Simulation summary

## beta-Si3N4 (space group P63/m), +1% biaxial strain in the (0001) plane
PBE results
volume: 10.8 Å³ per atom
experimental value: unstrained Si3N4 (P63/m): volume 10.40 Å³/atom (295 K, diffraction)

## monoclinic Al1 B4 Ga1 N6 (space group Pm)
PBEsol results
volume: 7.5 Å³ per atom

## monoclinic O8 Si3 Sn1 (space group C2), +1% biaxial strain in the (001) plane
PET-OMat-S (machine-learned potential) results
volume: 16.6 Å³ per atom

## trigonal As1 Bi2 Te3 (space group P-3m1)
rev-vdW-DF2 results
volume: 32.1 Å³ per atom

## rhombohedral Cd1 Mg1 O6 Sn2 (space group R3), +1.2% biaxial strain in the (11-20) plane
MACE-MPA-0 (machine-learned potential) results
volume: 12.7 Å³ per atom

## tetragonal Ba1 Ca1 Nb2 O6 (space group P4/mmm)
PBEsol results
volume: 13.1 Å³ per atom

## trigonal HfTe2 (hafnium(IV) telluride) (space group P-3m1), -1.5% uniaxial strain along [1-100]
optB88-vdW results
volume: 31.4 Å³ per atom

## wurtzite GaSb (space group P63mc), -1% biaxial strain in the (0001) plane
PBEsol results
volume: 28.1 Å³ per atom